Calculated properties

RPBE run on ZnLa2BaO5 (I4/mcm, tetragonal) (remark: of the electrons alone, at long wavelengths) finished: refractive index (RI) = 2.18, linear birefringence = 0.0230
r2SCAN meta-GGA run on RbSc(SeO3)2 (P63mc) finished: computed min. direct gap = 4.73 eV; vs lab value: optical gap 4.9 eV (298 K, UV-vis diffuse reflectance)
r2SCAN+rVV10 run on zinc-blende ZnSe (F-43m, cubic) finished: cohesive energy = 3.02 eV/atom; vs lab value: cohesive energy 2.7 eV per atom (zincblende)
BLYP run on perovskite terbium manganite (remark: the highest polar mode's) finished: TO phonon frequency at Γ = 532 cm⁻¹